* CdBe3SeTe3 (space group R3m), at 2 GPa: GGA-PBEsol (remark: without LO-TO splitting) highest-frequency Γ mode without LO–TO splitting 548 1/cm
* Pb<sub>3</sub>GeSe<sub>4</sub> (space group #123), in the Pb<sub>3</sub>SnSe<sub>4</sub> lattice: GFN1-xTB (tight binding) (remark: without LO-TO splitting) highest-frequency Γ mode without LO–TO splitting 177 1/cm
* GaNi<sub>2</sub>Mg (space group #123): GGA-PBEsol (remark: without LO-TO splitting) highest-frequency Γ mode without LO–TO splitting 296 1/cm
* SnPdSb (space group #216): N12 (remark: without LO-TO splitting) highest-frequency Γ mode without LO–TO splitting 131 1/cm
* La2CuSi (space group Pmmm): GGA-PBEsol (remark: without LO-TO splitting) highest-frequency Γ mode without LO–TO splitting 235 1/cm
* CuAg<sub>2</sub>Mg (space group #139), (110) biaxial strain, ε<sub>∥</sub> = +2.4%, ε<sub>⊥</sub> = 0: PET-OMAD-S (machine-learned potential) (remark: without LO-TO splitting) highest-frequency Γ mode without LO–TO splitting 248 1/cm
* Ni2B (space group I4/mcm), +2.4% uniaxial strain along [001], other dimensions held: GGA-PBEsol (remark: without LO-TO splitting) highest-frequency Γ mode without LO–TO splitting 484 1/cm
* AuGeAs (space group #156): PET-OMAD-S (machine-learned potential) (remark: without LO-TO splitting) highest-frequency Γ mode without LO–TO splitting 146 1/cm
* SnCu<sub>2</sub>S<sub>3</sub> (space group #9), under 6 GPa pressure: PET-MAD-S 1.6 (machine-learned potential) (remark: without LO-TO splitting) highest-frequency Γ mode without LO–TO splitting 386 1/cm
* Al<sub>3</sub>Ni<sub>5</sub> (space group #65), (100) biaxial strain, ε<sub>∥</sub> = +2%, ε<sub>⊥</sub> = 0: EAM (force field) (remark: without LO-TO splitting) highest-frequency Γ mode without LO–TO splitting 384 1/cm
* B2 MnRh: HSE (remark: without LO-TO splitting) highest-frequency Γ mode without LO–TO splitting 218 1/cm
* Sb<sub>5</sub>AlN<sub>3</sub>P<sub>3</sub> (space group #156): r²SCAN (remark: without LO-TO splitting) highest-frequency Γ mode without LO–TO splitting 651 1/cm
* In<sub>2</sub>Ba<sub>3</sub>As<sub>3</sub>P (space group #5), under 3 GPa pressure: r²SCAN (remark: without LO-TO splitting) highest-frequency Γ mode without LO–TO splitting 319 1/cm
* WCl6 (space group R-3), at 8 GPa: rVV10 (remark: without LO-TO splitting) highest-frequency Γ mode without LO–TO splitting 423 1/cm [measured: WCl6 (R-3) at ambient pressure: highest zone-centre phonon = 409 cm⁻¹ (powder, 295 K, FT-Raman)]
* half-Heusler BiCoZr, +2% [110] uniaxial strain: r²SCAN (remark: without LO-TO splitting) highest-frequency Γ mode without LO–TO splitting 219 1/cm
* BaGeAs2O8 (space group C2/m), +0.5% biaxial strain in the (001) plane: GGA-PBEsol (remark: without LO-TO splitting) highest-frequency Γ mode without LO–TO splitting 894 1/cm
* In<sub>3</sub>GaAs<sub>4</sub> (space group #164), sheared by +4.5% between the [1-100] and [0001] axes: r²SCAN (remark: without LO-TO splitting) highest-frequency Γ mode without LO–TO splitting 164 1/cm
* SnSc<sub>2</sub>Mg (space group #123): r²SCAN (remark: without LO-TO splitting) highest-frequency Γ mode without LO–TO splitting 276 1/cm
* Al<sub>2</sub>VTa (space group #123): GGA-PBEsol (remark: without LO-TO splitting) highest-frequency Γ mode without LO–TO splitting 325 1/cm
* Na<sub>3</sub>SbSe<sub>4</sub> (space group #121): GGA-PBEsol (remark: without LO-TO splitting) highest-frequency Γ mode without LO–TO splitting 247 1/cm
* Zn<sub>2</sub>Hg<sub>2</sub>CdS<sub>5</sub> (space group #119): r²SCAN (remark: without LO-TO splitting) highest-frequency Γ mode without LO–TO splitting 305 1/cm
* KHI<sub>2</sub> (space group #140), (001) biaxial strain, ε<sub>∥</sub> = +3%, ε<sub>⊥</sub> = 0: r²SCAN (remark: without LO-TO splitting) highest-frequency Γ mode without LO–TO splitting 708 1/cm
* hcp Al, -0.8% [0001] uniaxial strain: EAM (force field) (remark: without LO-TO splitting) highest-frequency Γ mode without LO–TO splitting 296 1/cm
* GaIn<sub>5</sub>As<sub>2</sub>Sb<sub>4</sub> (space group #5), under biaxial strain of +1.5% in the (001) plane: PET-OMAD-S (machine-learned potential) (remark: without LO-TO splitting) highest-frequency Γ mode without LO–TO splitting 209 1/cm
* Nb<sub>2</sub>Li<sub>2</sub>Se<sub>3</sub>S (space group #156), under uniaxial strain of +3% in the [11-20] direction, other dimensions fixed: r²SCAN (remark: without LO-TO splitting) highest-frequency Γ mode without LO–TO splitting 403 1/cm
* CuNiRh (space group #99): r²SCAN (remark: without LO-TO splitting) highest-frequency Γ mode without LO–TO splitting 274 1/cm
* RuIrO4 (space group Cmmm): GGA-PBEsol (remark: without LO-TO splitting) highest-frequency Γ mode without LO–TO splitting 717 1/cm
* SrYScTe4 (space group P2/m), +2.4% biaxial strain in the (001) plane: PET-OMAD-S (machine-learned potential) (remark: without LO-TO splitting) highest-frequency Γ mode without LO–TO splitting 209 1/cm
* B<sub>5</sub>N<sub>2</sub>P<sub>2</sub>As (space group #119), under 5 GPa pressure: GFN1-xTB (tight binding) (remark: without LO-TO splitting) highest-frequency Γ mode without LO–TO splitting 929 1/cm
* AgCoP (space group F-43m): HSE (remark: without LO-TO splitting) highest-frequency Γ mode without LO–TO splitting 237 1/cm
* Sc<sub>2</sub>SeP (space group #166): GGA-PBEsol (remark: without LO-TO splitting) highest-frequency Γ mode without LO–TO splitting 349 1/cm
* monoclinic wolframite-type CuWO4 (space group P2/c), +3% biaxial strain in the (010) plane, other dimensions held: r²SCAN (remark: not the ground state; without LO-TO splitting) highest-frequency Γ mode without LO–TO splitting 898 1/cm [measured: unstrained CuWO4 (P-1): highest zone-centre phonon = 906 cm⁻¹ (single crystal, Raman scattering)]